Task: estimate the PBEsol+U result for chalcopyrite ZnSiAs2 (space group #122) (-3% (100) biaxial strain).
Answer: mean atomic volume 20 Å^3/atom

Task: estimate the PBEsol result for NiAs-type PtBi.
Answer: mean atomic volume 23 Å^3/atom
As measured, it has a volume of 22.13 Å³/atom (diffraction).

Q: What does RPBE give for Al2PAs (space group #156)?
A: The mean atomic volume is 23 Å^3/atom.

Q: What does PBEsol give for WSn2 (space group #180)?
A: The mean atomic volume is 19 Å^3/atom.

Task: estimate the PBEsol result for SrY2CoO5 (space group #71).
Answer: mean atomic volume 13 Å^3/atom

Task: estimate the PBEsol result for cubic CsPbI3 (at a pressure of 4 GPa).
Answer: mean atomic volume 42 Å^3/atom
Experimentally, CsPbI3 (Pnma) at ambient pressure has a volume of 47.46 Å³/atom (295 K, diffraction).

Q: What does PBEsol give for antiperovskite Sc3BIn (space group #221)?
A: The mean atomic volume is 20 Å^3/atom.
Experimentally, it has a volume of 18.96 Å³/atom (diffraction).

Q: What does PET-OMAD-S (machine-learned potential) give for SiGe (space group #156) (+3.6% (0001) biaxial strain)?
A: The mean atomic volume is 22 Å^3/atom.

Q: What does PET-OMat-S (machine-learned potential) give for InAl2N3 (space group Cmc21)?
A: The mean atomic volume is 12 Å^3/atom.

Q: What does PBEsol give for Ca3Ag3PAs2 (space group P-6) (+2.4% biaxial strain in the (0001) plane)?
A: The mean atomic volume is 21 Å^3/atom.

Task: estimate the r2SCAN result for InAl2N2As (space group #156).
Answer: mean atomic volume 16 Å^3/atom

Task: estimate the PET-MAD-S 1.6 (machine-learned potential) result for Cs2HgBiF6 (space group Fm-3m) (at 2 GPa).
Answer: mean atomic volume 21 Å^3/atom

Q: What does MACE-MPA-0 (machine-learned potential) give for Fe2GaAs (space group P21) (+1% biaxial strain in the (001) plane)?
A: The mean atomic volume is 13 Å^3/atom.

Q: What does r2SCAN give for NbP (space group #109) (+1% (001) biaxial strain)?
A: The mean atomic volume is 16 Å^3/atom.

Q: What does MACE-MPA-0 (machine-learned potential) give for YSc4In3N8 (space group #6)?
A: The mean atomic volume is 12 Å^3/atom.

Q: What does MACE-MPA-0 (machine-learned potential) give for MnCoSn4 (space group #97) (+2.25% (110) biaxial strain)?
A: The mean atomic volume is 20 Å^3/atom.

Task: estimate the PBE result for Ag2Ga (space group #189) (+0.5% (0001) biaxial strain).
Answer: mean atomic volume 17 Å^3/atom

Task: estimate the PET-OMat-S (machine-learned potential) result for BiCo6InN2 (space group #123).
Answer: mean atomic volume 12 Å^3/atom

Task: estimate the PBE result for NbSi6C7 (space group #160) (+2% (0001) biaxial strain).
Answer: mean atomic volume 11 Å^3/atom

Task: estimate the PBEsol result for Sb4P3I3 (space group Pm) (at 1 GPa).
Answer: mean atomic volume 28 Å^3/atom

Task: estimate the PBE result for CuNbO3 (space group R-3c) (+1% biaxial strain in the (0001) plane).
Answer: mean atomic volume 11 Å^3/atom
When unstrained CuNbO3 (C2/m) is measured, the volume is 13.54 Å³/atom (diffraction).

Q: What does AM05 give for SrBaRu2O6 (space group Fm-3m) (at 8 GPa) (remark: doubtful)?
A: The mean atomic volume is 12 Å^3/atom.

Task: estimate the PET-OMAD-S (machine-learned potential) result for Mg5SSe4 (space group #119).
Answer: mean atomic volume 25 Å^3/atom

Task: estimate the PET-OMat-S (machine-learned potential) result for PtCoSi2 (space group #26) (under uniaxial strain of -1.2% in the [100] direction).
Answer: mean atomic volume 13 Å^3/atom